When KTcO(PO<sub>4</sub>) (C2/c) is calculated with HSE06, the site magnetic moment (max.) is 1.45 Bohr magnetons and the net magnetization is 0.00 T.

We ran r2SCAN on intermetallic Ti<sub>4</sub>Nb<sub>9</sub> (I4/m) (remark: the magnetic order is undecided) and found that its site magnetic moment (max.) is 0.43 Bohr magnetons, its net magnetization is 0.13 T, its absolute value of the spin polarization at E<sub>F</sub> is 9 % and its lowest energy among non-FM spin configurations, referenced to FM is -0.2 meV per magnetic atom.

When the copper iron indium selenide CuFe<sub>2</sub>InSe<sub>4</sub> (I-42m) is calculated with r2SCAN, the site magnetic moment (max.) is 3.27 Bohr magnetons, the net magnetization is 0.00 T and the lowest energy among non-FM spin configurations, referenced to FM is -152 meV per magnetic atom.

When the manganese oxide Mn<sub>5</sub>O<sub>8</sub> (R-3) is calculated with r2SCAN+U, the site magnetic moment (max.) is 3.36 Bohr magnetons, the net magnetization is 1.60 T and the lowest energy among non-FM spin configurations, referenced to FM is 22 meV per magnetic atom. In experiments on Mn5O8 (C2/m), the ordered moment is 2.4 μB (for Mn, 9 K, neutron powder diffraction).